Calculated properties

Formula  Symmetry  Case  Functional  Result  experiment
SnGeCO  P3m1, trigonal  -  DFT (r2SCAN)  mass density 5.907 g/cc; mean distance to the closest neighbouring atom 2.100 angstrom; length of lattice vector a 3.684 angstrom; cell parameter along the c axis 5.245 angstrom; avg. NN distance at the Sn site (4 neighbors) 2.208 angstrom  -
TiMoSi2  Pmm2  -  DFT-PBEsol  mass density 5.806 g/cc; mean distance to the closest neighbouring atom 2.601 angstrom; length of lattice vector a 3.067 angstrom; cell length b 3.999 angstrom; cell parameter along the c axis 4.663 angstrom; avg. NN distance at the Mo site (12 neighbors) 2.741 angstrom  -
GaAlBa  P-6m2, hexagonal  -  DFT (r2SCAN)  mass density 4.321 g/cc; mean distance to the closest neighbouring atom 2.940 angstrom; length of lattice vector a 4.463 angstrom; cell parameter along the c axis 5.213 angstrom; avg. NN distance at the Ga site (3 neighbors) 2.577 angstrom  -
SnTi₂Li₄SiO₁₀  P-4m2, tetragonal  -  DFT-PBEsol  mass density 3.623 g/cc; mean distance to the closest neighbouring atom 1.824 angstrom; length of lattice vector a 6.641 angstrom; cell parameter along the c axis 4.472 angstrom; avg. NN distance at the Sn site (4 neighbors) 1.943 angstrom  -
CaCo2P2  I4/mmm  -  DFT-PBE  mass density 5.136 g/cc; mean distance to the closest neighbouring atom 2.389 angstrom; length of lattice vector a 3.853 angstrom; cell parameter along the c axis 9.578 angstrom; avg. NN distance at the Ca site (22 neighbors) 3.230 angstrom  a = 3.858, c = 9.593 Å
K₃CsCl₄  Pm-3m, cubic  (001)-plane biaxial strain: -1.6%  DFT-PBE  mass density 2.309 g/cc; mean distance to the closest neighbouring atom 3.255 angstrom; smallest first-neighbour distance of chlorine 3.255 angstrom; distance from chlorine to the furthest atom in its first coordination sphere 3.327 angstrom; strain along the (001) plane normal 0.579 %  -
TiTaN  P31m, trigonal  -  DFT (r2SCAN)  mass density 10.54 g/cc; mean distance to the closest neighbouring atom 2.114 angstrom; length of lattice vector a 5.238 angstrom; cell parameter along the c axis 4.828 angstrom; avg. NN distance at the Ti site (3 neighbors) 2.093 angstrom  -
GeO2  P41212  at 6 GPa  DFT (LDA)  mass density 5.383 g/cc; mean distance to the closest neighbouring atom 1.746 angstrom; shortest Ge nearest-neighbor distance 1.746 angstrom  GeO2 (phase not stated) at ambient pressure: density = 4.228 g/cm³ (298 K)
Al₂Ga₂Bi₂S₉  Pbam, orthorhombic  -  DFT-PBEsol  mass density 4.372 g/cc; mean distance to the closest neighbouring atom 2.334 angstrom; length of lattice vector a 9.365 angstrom; cell length b 10.34 angstrom; cell parameter along the c axis 7.057 angstrom; avg. 1NN shell distance (S site) 2.413 angstrom  -
Mg₃Se₂Te  P3m1, trigonal  -  DFT-PBEsol  mass density 3.493 g/cc; mean distance to the closest neighbouring atom 2.604 angstrom; length of lattice vector a 4.332 angstrom; cell parameter along the c axis 20.98 angstrom; avg. NN distance at the Mg site (4 neighbors) 2.646 angstrom  -